First-principles data

Q: What does PBEsol give for a thin (100)-oriented layer of AuNi2Zn (about 8 Å thick (on the ordered crystal's own axes))?
A: The lattice constant a is 4.430 Å, the lattice constant b is 5.377 Å, the mean distance to the nearest neighbour is 2.537 Å and the height between the outermost atoms is 6.567 Å.

Q: What does HSE06 give for RbMgRhCl6 (space group P312)?
A: The volume is 29 Å³ per atom.

Q: What does r2SCAN give for neutral hydrogen in an interstitial position in LaO12Ta4 (space group Im-3m) (34-atom cell)?
A: The density of states within about 0.4 eV of the Fermi level is 0.369 states/eV per atom.

Task: estimate the r2SCAN result for Au substituting for Ni in HfNiSi2 (space group P4/nmm) (1 in 8).
Answer: density of states within about 0.4 eV of the Fermi level 0.570 states/eV per atom

Experimentally, MnRhAs (P-62m) has a bulk modulus of 117.2 GPa (high-pressure X-ray diffraction).
Q: What does PET-OMat-S (machine-learned potential) give for MnRhAs (space group P63mc)?
A: The bulk modulus is 119 GPa.

Task: estimate the PBEsol result for the (110) surface of MgW4Ir5 (space group P4/mmm) (5.9 Å film).
Answer: work function 4.8 eV

Task: estimate the r2SCAN result for a thin (100)-oriented layer of Ge3O8Zn2 (about 10 Å thick (on the ordered crystal's own axes), with Cu for the outermost Zn).
Answer: electron affinity 6.0 eV

Q: What does r2SCAN give for Ag2BaFeO8V2 (space group P-3m1)?
A: The magnetic moment is 0.3 μB per atom.

Q: What does r²SCAN+D3(BJ) give for W substituting for V in NbVS5 (space group P21/m) (1 in 4) (remark: doubtful: the cells may be in different spin or electronic states, so their differences needn't come from the stated change)?
A: The substitution energy is 0.4 eV.

Task: estimate the HISS+SOC result for a (010)-oriented surface of HgK2SeTe (space group P2_1/m) (9.1 Å film).
Answer: theoretical smallest direct gap 2.852 eV

Q: What does HSE06 give for the (100) surface of FeIr2 (space group C2/m) (9.3 Å film) (remark: not the ground state)?
A: The magnetic moment is 1.4 μB per atom.

Task: estimate the r2SCAN result for zirconium at the yttrium position in Mg2Y (space group I4_1/amd) (1 in 8).
Answer: substitution energy 0.6 eV